Simulation summary

chalcopyrite ZnSiP2 in I-42d; r2SCAN+D3(BJ); calculated widest DOS gap near the Fermi level E_F: 1.483 eV; calculated energy gap between occupied and unoccupied states: 1.483 eV [experiment: band gap 2.1 eV (chalcopyrite, earlier experiments on single crystals)]
HgZn₂S₃ in P3m1, P replacing S (site 5 of 6), 1 out of 18; PBEsol; calculated widest DOS gap near the Fermi level E_F: 0.215 eV; calculated energy gap between occupied and unoccupied states: 0.000 eV